Q: What does HSE06 give for CsYIn₂Cl₆ in R3, rhombohedral?
A: The calculated largest spacing between adjacent energy levels near the Fermi level is 4.347 eV and the calculated HOMO-LUMO gap is 4.347 eV.

Task: estimate the HSE06+D3(BJ) result for Cl substituting for Te in Mo2Se3Te in P-6m2 (1 in 6).
Answer: calculated largest spacing between adjacent energy levels near the Fermi level 0.810 eV, calculated HOMO-LUMO gap 0.000 eV and largest on-site spin moment 0.185 μB
Experiment gives Mo2Se3Te (alloy, P63/mmc) an optical gap of 1.42 eV (1 layer, photoluminescence peak).

Task: estimate the HSE06 result for a substitutional Fe impurity at the Sn site in orthorhombic SrSnO₃ in Pnma, orthorhombic (on 1 of 8 sublattice sites).
Answer: calculated largest spacing between adjacent energy levels near the Fermi level 1.639 eV, calculated HOMO-LUMO gap 1.243 eV, total spin magnetic moment of the cell 4 μB and largest on-site spin moment 3.510 μB
In experiments on undoped SrSnO3 (Pnma), the band gap is 4.16 eV.

Task: estimate the DD-PBE0+SOC result for a substitutional Sc impurity at the Ag site in Ag₂O₃ in Fdd2, orthorhombic (on 1 of 12 sublattice sites).
Answer: calculated largest spacing between adjacent energy levels near the Fermi level 0.959 eV and calculated HOMO-LUMO gap 0.959 eV

Q: What does HSE06 give for a neutral Zn vacancy (site 4 of 5) in Mg3Zn5O8 in R3m (48-atom cell) (remark: doubtful: the moment doesn't fit the electron count, so bands are partly filled on this k-mesh)?
A: The calculated largest spacing between adjacent energy levels near the Fermi level is 1.812 eV, the calculated HOMO-LUMO gap is 0.000 eV, the total spin magnetic moment of the cell is 1 μB and the largest on-site spin moment is 0.567 μB.

Q: What does r²SCAN give for a substitutional Pb impurity at the Sn site in CaSnS₂ in P4/nmm, tetragonal (on 1 of 8 sublattice sites)?
A: The calculated largest spacing between adjacent energy levels near the Fermi level is 0.651 eV and the calculated HOMO-LUMO gap is 0.651 eV.

Task: estimate the HSE06 result for a substitutional Cl impurity at the S site (4-fold site) in CaBiS₂Br in C2/m, monoclinic (on 1 of 12 sublattice sites).
Answer: calculated largest spacing between adjacent energy levels near the Fermi level 2.494 eV and calculated HOMO-LUMO gap 0.000 eV

Task: estimate the r2SCAN+rVV10 result for a neutral S vacancy in Li₂Cu₂TiS₄ in I4̄2m, tetragonal (36-atom host supercell).
Answer: calculated largest spacing between adjacent energy levels near the Fermi level 1.539 eV and calculated HOMO-LUMO gap 1.539 eV

Task: estimate the HSE06 result for Cd3Hg5Se8 in Pm.
Answer: calculated largest spacing between adjacent energy levels near the Fermi level 0.392 eV and calculated HOMO-LUMO gap 0.392 eV

Q: What does r2SCAN+rVV10 give for a neutral In-on-Al antisite (site 1 of 2) in ordered In₀.₆Al₀.₄Sb in Cm, monoclinic (30-atom host supercell)?
A: The calculated largest spacing between adjacent energy levels near the Fermi level is 0.621 eV and the calculated HOMO-LUMO gap is 0.621 eV.

Q: What does evGW@r2SCAN give for a neutral Mn vacancy (site 1 of 3) in Mn₃WO₆ in R3, rhombohedral (40-atom host supercell)?
A: The calculated largest spacing between adjacent energy levels near the Fermi level is 3.669 eV and the calculated HOMO-LUMO gap is 3.669 eV.

Task: estimate the PBEsol result for a substitutional Si impurity at the As site (site 3 of 7) in In₄GaAl₂As₇ in Cm, monoclinic (on 1 of 21 sublattice sites).
Answer: calculated largest spacing between adjacent energy levels near the Fermi level 0.315 eV and calculated HOMO-LUMO gap 0.000 eV

Task: estimate the r2SCAN0 result for a substitutional Mn impurity at the Si site in FeSi-type RuSi in P2₁3, cubic (on 1 of 16 sublattice sites) (remark: doubtful).
Answer: calculated largest spacing between adjacent energy levels near the Fermi level 0.917 eV and calculated HOMO-LUMO gap 0.917 eV
In the lab, undoped RuSi (P213) shows a band gap of 0.26 eV (electrical transport).

Task: estimate the HSE06 result for a substitutional Sb impurity at the P site (next to 3 Al and 1 In) in InAl₃P₂As₂ in Cm, monoclinic (on 1 of 8 sublattice sites).
Answer: calculated largest spacing between adjacent energy levels near the Fermi level 2.097 eV and calculated HOMO-LUMO gap 2.097 eV

Q: What does optB88-vdW give for a neutral Se-on-S antisite (site 7 of 7) in WMo3S7Se in Cm (24-atom cell)?
A: The calculated largest spacing between adjacent energy levels near the Fermi level is 0.865 eV and the calculated HOMO-LUMO gap is 0.865 eV.

Task: estimate the PBEsol+U result for a substitutional Nb impurity at the Pt site in Sr₃CuPtO₆ in C2/c, monoclinic (on 1 of 4 sublattice sites) (remark: not the ground state).
Answer: calculated largest spacing between adjacent energy levels near the Fermi level 0.909 eV and calculated HOMO-LUMO gap 0.000 eV

Q: What does DSH give for Ba2V2O7 in P-1?
A: The calculated largest spacing between adjacent energy levels near the Fermi level is 6.466 eV and the calculated HOMO-LUMO gap is 6.466 eV.

Task: estimate the rVV10 result for Se substituting for O in AsOF in P21 (8.33% Se).
Answer: calculated largest spacing between adjacent energy levels near the Fermi level 3.077 eV and calculated HOMO-LUMO gap 3.077 eV

Q: What does HSE06 give for a substitutional As impurity at the P site (site 3 of 5) in InGa₃AlP₅ in Imm2, orthorhombic (10% As doping)?
A: The calculated largest spacing between adjacent energy levels near the Fermi level is 2.021 eV and the calculated HOMO-LUMO gap is 2.021 eV.

Q: What does optB88-vdW give for In₃Ga₅Se₆S₂ in P3m1, trigonal?
A: The calculated largest spacing between adjacent energy levels near the Fermi level is 0.388 eV and the calculated HOMO-LUMO gap is 0.388 eV.

Q: What does HSE06 give for MgCd₄HgS₆ in Cm, monoclinic?
A: The calculated largest spacing between adjacent energy levels near the Fermi level is 2.093 eV and the calculated HOMO-LUMO gap is 2.093 eV.

Q: What does RS-DDH give for a substitutional Si impurity at the Ge site in clinopyroxene MgGeO₃ in C2/c, monoclinic (on 1 of 8 sublattice sites)?
A: The calculated largest spacing between adjacent energy levels near the Fermi level is 6.147 eV and the calculated HOMO-LUMO gap is 6.147 eV.
Experiment gives undoped MgGeO3 (Pbca) an optical gap of 5.68 eV (polycrystal, 295 K, diffuse reflectance).

Task: estimate the DD-RSH-CAM result for a substitutional Cu impurity at the Zn site (site 3 of 6) in ZnSe in Cm, monoclinic (on 1 of 18 sublattice sites).
Answer: calculated largest spacing between adjacent energy levels near the Fermi level 2.293 eV and calculated HOMO-LUMO gap 0.000 eV
When undoped ZnSe (F-43m) is measured, the band gap is 2.6 eV (0 K).

Q: What does HISS give for a substitutional Be impurity at the Si site in akimotoite (MgSiO₃) in R3̄, rhombohedral (on 1 of 14 sublattice sites)?
A: The calculated largest spacing between adjacent energy levels near the Fermi level is 6.226 eV, the calculated HOMO-LUMO gap is 1.539 eV, the total spin magnetic moment of the cell is 2 μB and the largest on-site spin moment is 0.550 μB.
In the lab, undoped MgSiO3 (enstatite, Pbca) shows a band gap of 8.8 eV (300 K, normal-incidence specular reflectance).